## BaSiP$_{2}$O$_{8}$ in C2/m
HSE06 hybrid DFT results
calculated energy band gap: 7.43 eV

## TiNbNi$_{2}$Zn$_{2}$ in P$\bar{3}$m1
DFT (PBEsol) results
calculated energy band gap: 0.00 eV

## K3MgZn2P3O12 in C2, on the lattice of K3MgZn2As3O12
PBEsol0 results
calculated energy band gap: 6.56 eV

## Pb$_{4}$SbAsBr$_{2}$ in I$\bar{4}$m2, (001)-plane biaxial strain: +1.5%
HSE06 hybrid DFT results
remark: doubtful: the gap is so narrow that the bands may be crossed or inverted
calculated energy band gap: 0.08 eV

## Li2InBiBr6 in R-3
HSE06 hybrid DFT results
calculated energy band gap: 2.88 eV

## Cs4CdZnGe2 in C2/m, +3% biaxial strain in the (001) plane, other dimensions held
GLLB-SC results
calculated energy band gap: 1.33 eV

## Rb$_{4}$Te$_{3}$Se in Pm
M08-HX results
calculated energy band gap: 3.85 eV

## NbWO$_{4}$ in Cmmm
v2-sregTM results
calculated energy band gap: 0.00 eV

## In$_{3}$GaPAs$_{3}$ in Cm
HSE06 hybrid DFT results
calculated energy band gap: 0.67 eV

## Pd2AlGe in P21/c, on the lattice of Pd2AlSn
HSE06 hybrid DFT results
calculated energy band gap: 0.00 eV

## CsRbLa$_{2}$O$_{4}$ in P$\bar{6}$m2, uniaxial strain ∥ [1$\bar{1}$00]: -1%
r2SCAN meta-GGA results
calculated energy band gap: 3.48 eV

## BaZrN$_{2}$ in R$\bar{3}$m, biaxially strained by +1.6% in the (10$\bar{1}$0) plane, cell otherwise fixed
DFT (PBEsol) results
calculated energy band gap: 0.00 eV
experimental value: unstrained BaZrN2 (P4/nmm): band gap 1.97 eV (polycrystal, optical absorption edge)

## NbMo$_{2}$CrN$_{2}$ in P4mm, biaxially strained by +3% in the (001) plane, cell otherwise fixed
r2SCAN-L results
calculated energy band gap: 0.00 eV

## Ca$_{2}$Lu$_{2}$O$_{5}$ in P4/mmm
HSE06 hybrid DFT results
calculated energy band gap: 3.13 eV

## PuI$_{3}$, two-dimensional structure
LDA+U+SOC results
calculated energy band gap: 1.50 eV

## FeC6Ge2N6 in P-3
r2SCAN+rVV10 results
remark: doubtful: the cell's symmetry or starting geometry may have kept it from a lower structure
calculated energy band gap: 3.95 eV

## MgCuAgI$_{4}$ in C2
HSE06 hybrid DFT results
calculated energy band gap: 3.29 eV

## CO2 in P42/mnm, at 1 GPa
r2SCAN+rVV10 results
calculated energy band gap: 7.21 eV

## Au$_{2}$CuSn$_{4}$ in C2/m
GAM results
calculated energy band gap: 0.00 eV

## In$_{2}$Si$_{2}$O$_{7}$ in P2$_{1}$/c, fixed Y$_{2}$Si$_{2}$O$_{7}$ cell
r2SCAN meta-GGA results
calculated energy band gap: 2.78 eV

## Sc$_{2}$GaF$_{9}$ in P$\bar{3}$m1, uniaxial strain ∥ [0001]: -3.6%
DFT-LDA results
calculated energy band gap: 6.32 eV

## C5H9NO3S in P1, at 1.5 GPa
HSE06+D3(BJ) results
calculated energy band gap: 5.53 eV

## Cs$_{4}$Pd$_{2}$Te$_{3}$Se in Pm
DFT (PBEsol) results
calculated energy band gap: 1.00 eV

## CdLi4As2 in R-3m
HSE06 hybrid DFT results
remark: doubtful
calculated energy band gap: 0.51 eV